Computed values

Compound  Symmetry  System  Functional  Result  lab value
Mo4S3SeTe4  P3m1  -  r2SCAN+rVV10  lattice constant a 3.361 Å; c lattice constant 26.82 Å; mass per unit volume 6.766 g cm⁻³; nearest-neighbor distance averaged over all atoms 2.579 Å; minimum distance from S to its nearest neighbors 2.444 Å; longest S bond length in the first coordination shell 2.452 Å  -
intermetallic SrCaPt₃Zn  R3m  [1-100] axis strained uniaxially by -0.75%  r2SCAN  lattice constant a 5.595 Å; c lattice constant 12.58 Å; mass per unit volume 11.31 g cm⁻³; nearest-neighbor distance averaged over all atoms 2.788 Å; minimum distance from Sr to its nearest neighbors 3.097 Å; longest Sr bond length in the first coordination shell 3.408 Å  -
ordered In₀.₂₅Ga₀.₇₅As  P-4m2  -  r2SCAN  lattice constant a 4.078 Å; c lattice constant 11.60 Å; mass per unit volume 5.369 g cm⁻³; nearest-neighbor distance averaged over all atoms 2.484 Å  -
lithium copper bismuth sulfide LiCu₂BiS₄  I-42m  ε_biax = -0.75% in the (001) plane  r2SCAN  lattice constant a 5.462 Å; c lattice constant 11.14 Å; mass per unit volume 4.706 g cm⁻³; nearest-neighbor distance averaged over all atoms 2.333 Å; minimum distance from Li to its nearest neighbors 2.411 Å; longest Li bond length in the first coordination shell 2.411 Å  -
strontium bismuth sulfide SrBi₂S₆  P-31m  [1-100] axis strained uniaxially by -1%  r2SCAN  lattice constant a 6.638 Å; c lattice constant 6.579 Å; mass per unit volume 4.579 g cm⁻³; nearest-neighbor distance averaged over all atoms 2.662 Å; minimum distance from S to its nearest neighbors 2.615 Å; longest S bond length in the first coordination shell 2.629 Å  -
La₂CdSiO₆  R-3  -  HSE06  lattice constant a 5.664 Å; c lattice constant 13.25 Å; mass per unit volume 6.961 g cm⁻³; nearest-neighbor distance averaged over all atoms 1.964 Å  -
ordered MgSn₀.₅Ge₀.₅Se₃  R3  -  r2SCAN  lattice constant a 6.700 Å; c lattice constant 18.19 Å; mass per unit volume 5.028 g cm⁻³; nearest-neighbor distance averaged over all atoms 2.605 Å  -
15R-SiC  R3m  -  r2SCAN  lattice constant a 3.078 Å; c lattice constant 37.77 Å; mass per unit volume 3.222 g cm⁻³; nearest-neighbor distance averaged over all atoms 1.885 Å; minimum distance from Si to its nearest neighbors 1.884 Å; longest Si bond length in the first coordination shell 1.894 Å  a = 3.073, c = 37.7 Å (15R1 (cchch stacking), hexagonal axes), density 3.21 g/cm³ (15R)
half-Heusler PtYSb  -  -  PBEsol  lattice constant a 6.529 Å; mass per unit volume 9.686 g cm⁻³; nearest-neighbor distance averaged over all atoms 2.827 Å; average distance from Y to its 4 nearest neighbors 2.827 Å  a = 6.538 Å (polycrystal, powder X-ray diffraction at room temperature)
Sn₂GeSe₃  P3m1  ε_biax = -1.6% in the (11-20) plane  PBEsol  lattice constant a 4.069 Å; c lattice constant 9.981 Å; mass per unit volume 6.264 g cm⁻³; nearest-neighbor distance averaged over all atoms 2.844 Å; minimum distance from Ge to its nearest neighbors 2.775 Å; longest Ge bond length in the first coordination shell 2.820 Å  -
NdHI₂  P6₃/mmc  -  rVV10  lattice constant a 4.157 Å; c lattice constant 15.36 Å; mass per unit volume 5.766 g cm⁻³; nearest-neighbor distance averaged over all atoms 2.819 Å; minimum distance from I to its nearest neighbors 3.239 Å; longest I bond length in the first coordination shell 3.239 Å  -
lithium aluminum rhodium oxide Li₂AlRhO₄  P2/m  -  HSE06  lattice constant a 5.033 Å; lattice constant b 2.893 Å; c lattice constant 5.056 Å; mass per unit volume 4.973 g cm⁻³; nearest-neighbor distance averaged over all atoms 1.981 Å; angle between the a and c axes of the conventional cell 109.5 deg  -